Calculated properties

When RbLiSeO₄ (F4̄3m, no. 216) is calculated with r2SCAN meta-GGA, the cell volume per atom is 18.7 Å³/atom.
We ran PBEsol+DMFT on CuWSe₄ (P2/c, no. 13) and found that its largest long-lived d-shell local moment in the paramagnetic state is 0.005 μ_B, its largest equal-time local magnetic moment of any d shell is 0.295 μ_B and its QP mass enhancement is 1.000.
We ran r2SCAN meta-GGA on Zr₂WTi₃ (R3̄m, no. 166) and found that its crystal density is 7.434 g/cc, its average nearest-neighbor distance ⟨dNN⟩ is 2.750 Å, its lattice parameter a is 5.687 Å, its c is 12.20 Å and its average of the 6 shortest interatomic distances from the Ti site is 2.767 Å.
We ran vdW-DF-cx on Zr3PtGa5 (P-62m) (remark: doubtful: it includes the strain energy of another functional's geometry) and found that its formation energy per atom is -0.70 eV atom⁻¹.
When LaAlSeS (Pm, no. 6) is calculated with HSE06 hybrid DFT, the highest Gamma-point phonon wavenumber of the calculated cell is 399.2 cm⁻¹.
When NaLi2VS2Se2 (Cmm2) is calculated with DD-RSH-CAM, the theoretical Eg is 4.61 eV.
When MoV₄ (I4/m, no. 87) is calculated with DFT (PBEsol), the cell volume per atom is 13.4 Å³/atom.
When SiC (P6̄m2, no. 187) is calculated with HSE06 hybrid DFT, the theoretical lowest direct bandgap is 2.818 eV. Measurements on SiC (3C, F-43m) find a smallest direct gap of 6.0 eV (298 K).
We ran r2SCAN+SOC on ScRu₂Ga (Fm3̄m, no. 225) and found that its density of electronic states g(E) within roughly 0.2 eV on either side of the Fermi level is 1.097 states/eV per atom and its average Fermi velocity is 3.502 10⁵ m/s.
When CaGeN (P4/nmm, no. 129) is calculated with WC, the min. optical phonon freq. at Γ (imag. as negative) is 117.4 cm⁻¹.
When trirutile ZnTa₂O₆ (uniaxial [001] strain of +3%) is calculated with r2SCAN meta-GGA (remark: without LO-TO splitting), the ω_max(Γ) is 890 cm⁻¹.
We ran PET-OMat-S (machine-learned potential) on HfRh (Cmcm) and found that its cell volume per atom is 17.8 Å³/atom. In the lab, HfRh (Pm-3m) shows a volume of 16.80 Å³/atom (diffraction).
We ran r2SCAN meta-GGA on PbSi₅ (C2/m, no. 12) (biaxially strained by +2.4% in the (001) plane) and found that its strain energy is 13.98 meV atom⁻¹ and its avg. in-plane stress (+ = tension) is 3.942 GPa.
When NbTiN₂ (Pmc2₁, no. 26) is calculated with r2SCAN+D3(BJ)+SOC, the density of electronic states g(E) within roughly 0.2 eV on either side of the Fermi level is 0.569 states/eV per atom.
We ran PET-OMat-S (machine-learned potential) on TiAl3-type Pd₃In (I4/mmm, no. 139) (at 5 GPa) and found that its cell volume per atom is 15.9 Å³/atom.
When LaInSi (Pmmm, no. 47) is calculated with HSE06 hybrid DFT, the theoretical Eg is 0.00 eV.
When TiCd2 (P6/mmm) is calculated with rSCAN, the net magnetization is 0.48 Bohr magnetons per atom.
When Hg4SSe2Te (C2/m) is calculated with DFT-LDA, the density of electronic states g(E) within roughly 0.2 eV on either side of the Fermi level is 0.436 states/eV per atom.
When Li₂GaAlSe₄ (I4̄2m, no. 121) is calculated with rMS-RPBEl, the cell volume per atom is 23.9 Å³/atom.
We ran r2SCAN meta-GGA on La₂YAlN (P4/mmm, no. 123) and found that its bulk modulus is 76 GPa.
We ran WC on SrGa3 (R-3m) and found that its density of electronic states g(E) within roughly 0.2 eV on either side of the Fermi level is 0.336 states/eV per atom and its average Fermi velocity is 7.734 10⁵ m/s.
We ran r2SCAN meta-GGA on Cd₂Mg₄S₅Se (R3m, no. 160) and found that its cell volume per atom is 24.1 Å³/atom.
We ran GW (G0W0@r2SCAN) on Be₂Zn₃S₄Se (I4̄m2, no. 119) (sheared by +3.6% between the [100] and [001] axes) and found that its theoretical lowest direct bandgap is 4.183 eV.
When Ti4RhPd (P4/mmm) (-2% biaxial strain in the (001) plane) is calculated with DFT-LDA, the theoretical Eg is 0.00 eV.